Simulation summary

Compound	Space group	Case	measured	Functional	Remark	Result
C40 NbSi2	-	(0001) slab, d_slab = 6.6 Å	-	DFT-PBEsol	-	specific surface energy 2.5 J m-2
WTiC	P3m1, no. 156	(11-20) slab, d_slab = 7.5 Å	-	PET-OMAD-S (machine-learned potential)	-	specific surface energy 3.6 J m-2
NbWS3Te	P3m1	-	-	DFT-r2SCAN	doubtful	D(E) averaged from about 0.4 eV below to about 0.4 eV above EF 0.457 states/eV per atom
Al3Ga2P2As3	R3m, no. 160	(11-20) slab, d_slab = 7.9 Å	-	DFT-PBE	doubtful: it includes the strain energy of another functional's geometry	specific surface energy 0.7 J m-2
Mo2W3	Fmmm, no. 69	(010) slab, d_slab = 8.9 Å	-	DFT (LDA)	doubtful: it includes the strain energy of another functional's geometry	specific surface energy 3.7 J m-2
HgZnCd2Mg2Te6	C2, no. 5	-	-	RPBE	-	calculated widest band gap in the vicinity of the Fermi level 1.038 eV; calculated electronic gap between occupied and empty levels 1.038 eV
Zr3HfO8	Amm2, no. 38	nitrogen dopant on an oxygen site (site 2 of 6), 12.5% N doping	-	DFT-PBEsol	doubtful	highest spin moment of any atom 0.500 μB
Si2GeN4	P21/m	-	-	DFT-HSE06	-	calculated band gap 5.2 eV
wurtzite AlP	P6_3mc, no. 186	neutral phosphorus-site vacancy, calculated in a cell of 36 atoms	-	DFT-PBEsol	-	mean outward relaxation of the nearest neighbours around the defect -0.209 angstrom; largest displacement of a host atom 0.349 angstrom
Zn2CaGe2	P4/nmm, no. 129	-	-	PBE+D3(BJ)	-	D(E) averaged from about 0.2 eV below to about 0.2 eV above EF 0.191 states/eV per atom
CuNiO4	Imma, no. 74	(110) slab, d_slab = 7.9 Å	-	DFT-PBEsol	-	specific surface energy 0.9 J m-2
Mg2CdO3	Immm	(010) surface, 4.4 Å film	-	DFT-PBEsol	-	VBM depth below vacuum 5.1 eV
CdCl2	R-3m	sheet, 4 layers	bulk CdCl2 (R-3m): band gap = 6.4 eV (single crystal, near-normal-incidence reflectance)	PBE+D3(BJ)	-	calculated direct band gap 3.599 eV
Al5CuNi	R3m, no. 160	neutral nickel antisite on the copper site, calculated in a cell of 28 atoms	-	DFT-PBEsol	-	mean outward relaxation of the nearest neighbours around the defect -0.022 angstrom; largest displacement of a host atom 0.049 angstrom
Sn3Ca4Sr4Ge	Pm, no. 6	-	-	revTPSS	doubtful: it includes the strain energy of another functional's geometry	energy of mixing ΔE_mix (reference states: SrCaSn and SrCaGe, both in space group Pnma) 5.237 meV per atom
LaCoSi	-	(100) film, about 8 Å thick (on the ordered crystal's own axes)	-	DFT-r2SCAN	-	D(E) averaged from about 0.2 eV below to about 0.2 eV above EF 0.475 states/eV per atom